Calculated properties

| Crystal | Space group | Functional | Remark | Result | measured |
|---|---|---|---|---|---|
| rhombohedral nickel manganese aluminum oxide (NiMnAl2O6) | R3, #146 | r2SCAN+U | - | maximum local moment m_max 2.62 Bohr magnetons; energy of the lowest non-ferromagnetic order relative to the ferromagnetic state -48 meV per magnetic atom | - |
| monoclinic Tl7RuP8O16F16 | C2/m, #12 | r2SCAN+rVV10 | the magnetic order is undecided | maximum local moment m_max 2.34 Bohr magnetons; Js 0.05 T; energy of the lowest non-ferromagnetic order relative to the ferromagnetic state 0.0 meV per magnetic atom | - |
| Ni27MnO28 | C2/m | r2SCAN+U | - | maximum local moment m_max 4.17 Bohr magnetons; Js 0.07 T; energy of the lowest non-ferromagnetic order relative to the ferromagnetic state -107 meV per magnetic atom | - |
| tetragonal V-W-Sn-Bi compound V3W13SnBi | I4mm, #107 | DFT (r2SCAN) | - | maximum local moment m_max 1.28 Bohr magnetons; Js 0.00 T; abs(P(EF)) 0.00 %; energy of the lowest non-ferromagnetic order relative to the ferromagnetic state -14.3 meV per magnetic atom | - |
| trigonal manganese hafnium selenide (MnHf3Se7) | P-3, #147 | r2SCAN+rVV10 | - | maximum local moment m_max 4.32 Bohr magnetons; Js 0.00 T; energy of the lowest non-ferromagnetic order relative to the ferromagnetic state -76 meV per magnetic atom | - |
| tetragonal Tc-Pt compound TcPt4 | I4/m, #87 | DFT (r2SCAN) | - | maximum local moment m_max 0.69 Bohr magnetons; Js 0.00 T; abs(P(EF)) 0.00 %; energy of the lowest non-ferromagnetic order relative to the ferromagnetic state -9.9 meV per magnetic atom | - |
| Sr2LaV2O7 | Cmcm | DFT (r2SCAN) | - | maximum local moment m_max 1.13 Bohr magnetons; Js 0.00 T; energy of the lowest non-ferromagnetic order relative to the ferromagnetic state -19 meV per magnetic atom | - |
| MnNiSi | P-62m | DFT (r2SCAN) | the magnetic order is undecided | maximum local moment m_max 3.31 Bohr magnetons; Js 1.05 T; abs(P(EF)) 15 %; energy of the lowest non-ferromagnetic order relative to the ferromagnetic state 1 meV per magnetic atom | MnNiSi (orthorhombic Co2P type, Pnma): saturation moment per atom 0.837 μB (powder, Faraday method) |
| Ce15BiO32 | Im-3m | DFT (r2SCAN) | the magnetic order is undecided | maximum local moment m_max 0.12 Bohr magnetons; Js 0.02 T | - |
| tetragonal cobalt manganese scandium oxide (Co2MnSc6O12) | I4_1/amd, #141 | r2SCAN+U+rVV10 | the magnetic order is undecided | maximum local moment m_max 4.10 Bohr magnetons; Js 0.05 T; energy of the lowest non-ferromagnetic order relative to the ferromagnetic state -3 meV per magnetic atom | - |
| rhombohedral chromium boride (CrB2) | R-3m, #166 | DFT (r2SCAN) | - | maximum local moment m_max 1.41 Bohr magnetons; Js 0.00 T; abs(P(EF)) 0.00 %; energy of the lowest non-ferromagnetic order relative to the ferromagnetic state -69 meV per magnetic atom | CrB2 (P6/mmm): ordered moment 0.5 μB (for Cr, in a cycloidal order, by neutron scattering, on a very thin sample) |
| Ti5V7O28 | R3 | r2SCAN+U | the magnetic order is undecided | maximum local moment m_max 0.22 Bohr magnetons; Js 0.02 T; abs(P(EF)) 82 %; energy of the lowest non-ferromagnetic order relative to the ferromagnetic state 0.0 meV per magnetic atom | - |
| V3S4 | C2/m | DFT (r2SCAN) | - | maximum local moment m_max 1.84 Bohr magnetons; Js 0.00 T; abs(P(EF)) 0.00 %; energy of the lowest non-ferromagnetic order relative to the ferromagnetic state -106.9 meV per magnetic atom | - |
| triclinic MoSn15Ge16Si31As | P1, #1 | DFT (r2SCAN) | the magnetic order is undecided | maximum local moment m_max 1.82 Bohr magnetons; Js 0.02 T; energy of the lowest non-ferromagnetic order relative to the ferromagnetic state 1 meV per magnetic atom | - |
| monoclinic gadolinium bismuth indium sulfide (GdBi7In8S24) | Cm, #8 | r2SCAN+rVV10 | the magnetic order is undecided | maximum local moment m_max 6.96 Bohr magnetons; Js 0.08 T; energy of the lowest non-ferromagnetic order relative to the ferromagnetic state -2 meV per magnetic atom | - |
| Li2CoN | C2/m | DFT (r2SCAN) | - | maximum local moment m_max 1.63 Bohr magnetons; Js 0.00 T; energy of the lowest non-ferromagnetic order relative to the ferromagnetic state -72 meV per magnetic atom | - |
| hexagonal iron telluride (Fe2Te) | P6_3/mcm, #193 | DFT (r2SCAN) | - | maximum local moment m_max 2.82 Bohr magnetons; Js 0.00 T; abs(P(EF)) 0.00 %; energy of the lowest non-ferromagnetic order relative to the ferromagnetic state -10 meV per magnetic atom | - |
| triclinic silver manganese fluoride (AgMnF6) | P-1, #2 | hybrid DFT (HSE06) | the magnetic order is undecided | maximum local moment m_max 2.46 Bohr magnetons; Js 0.21 T; energy of the lowest non-ferromagnetic order relative to the ferromagnetic state -3 meV per magnetic atom | - |
| rhombohedral uranium hafnium phosphide (U3Hf4P8) | R-3m, #166 | DFT (r2SCAN) | - | maximum local moment m_max 1.97 Bohr magnetons; Js 0.25 T; abs(P(EF)) 46 %; energy of the lowest non-ferromagnetic order relative to the ferromagnetic state 11 meV per magnetic atom | - |
| rhombohedral CeIn7(BO3)8 | R-3, #148 | DFT (r2SCAN) | the magnetic order is undecided | maximum local moment m_max 0.95 Bohr magnetons; Js 0.03 T; energy of the lowest non-ferromagnetic order relative to the ferromagnetic state 0.0 meV per magnetic atom | - |
| Ti14V8SiCH3Se42 | R3 | r2SCAN+rVV10 | the magnetic order is undecided | maximum local moment m_max 2.08 Bohr magnetons; Js 0.07 T; abs(P(EF)) 45 %; energy of the lowest non-ferromagnetic order relative to the ferromagnetic state -1 meV per magnetic atom | - |
| monoclinic copper rhenium oxide (Cu3Re2O9) | P2_1/m, #11 | DFT (r2SCAN) | the magnetic order is undecided | maximum local moment m_max 0.43 Bohr magnetons; Js 0.06 T; abs(P(EF)) 100 %; energy of the lowest non-ferromagnetic order relative to the ferromagnetic state 5 meV per magnetic atom | - |
| orthorhombic Ba3(O2)7 | Amm2, #38 | r2SCAN+rVV10 | - | maximum local moment m_max 0.55 Bohr magnetons; Js 0.37 T; abs(P(EF)) 100 %; energy of the lowest non-ferromagnetic order relative to the ferromagnetic state 5 meV per magnetic atom | - |
| monoclinic bismuth scandium molybdenum sulfide (Bi4Sc11MoS24) | Pm, #6 | DFT (r2SCAN) | the magnetic order is undecided | maximum local moment m_max 1.94 Bohr magnetons; Js 0.04 T | - |
| Na2LaNiAl21O35 | P-1 | DFT (r2SCAN) | - | maximum local moment m_max 1.63 Bohr magnetons; Js 0.00 T; energy of the lowest non-ferromagnetic order relative to the ferromagnetic state -2 meV per magnetic atom | - |
| monoclinic aluminum vanadium oxide (Al3VO6) | C2, #5 | r2SCAN+U | - | maximum local moment m_max 1.49 Bohr magnetons; Js 0.00 T; energy of the lowest non-ferromagnetic order relative to the ferromagnetic state -45 meV per magnetic atom | - |
| inverse spinel MgFe2O4 | Imma, #74 | DFT (r2SCAN) | - | maximum local moment m_max 3.79 Bohr magnetons; Js 0.00 T; energy of the lowest non-ferromagnetic order relative to the ferromagnetic state -316 meV per magnetic atom | MgFe2O4 (spinel, Fd-3m): ordered moment 3.89 μB (for Fe, Fe3+ on tetrahedral A site, 14 mol% Mg on A sites, neutron diffraction), saturation magnetisation 0.14 T (293 K) |
| tetragonal Ti-Au-Zn compound Ti2Au2Zn | I4/mmm, #139 | DFT (r2SCAN) | - | maximum local moment m_max 0.51 Bohr magnetons; Js 0.00 T; abs(P(EF)) 0.00 %; energy of the lowest non-ferromagnetic order relative to the ferromagnetic state -7 meV per magnetic atom | - |
| monoclinic CaLa23V7BO48 | Pm, #6 | hybrid DFT (HSE06) | - | maximum local moment m_max 1.44 Bohr magnetons; Js 0.12 T; energy of the lowest non-ferromagnetic order relative to the ferromagnetic state 1 meV per magnetic atom | - |
| Sr8Ca7AgO16 | C2/m | r2SCAN0 | - | maximum local moment m_max 0.39 Bohr magnetons; Js 0.02 T; energy of the lowest non-ferromagnetic order relative to the ferromagnetic state -1 meV per magnetic atom | - |
| monoclinic GdAl22Si6BO48 | Pm, #6 | DFT (r2SCAN) | the magnetic order is undecided | maximum local moment m_max 6.81 Bohr magnetons; Js 0.11 T; energy of the lowest non-ferromagnetic order relative to the ferromagnetic state 0.0 meV per magnetic atom | - |
| rhombohedral cobalt nickel arsenide (Co3NiAs12) | R-3, #148 | DFT (r2SCAN) | the magnetic order is undecided | maximum local moment m_max 0.20 Bohr magnetons; Js 0.03 T; abs(P(EF)) 21 %; energy of the lowest non-ferromagnetic order relative to the ferromagnetic state 2 meV per magnetic atom | - |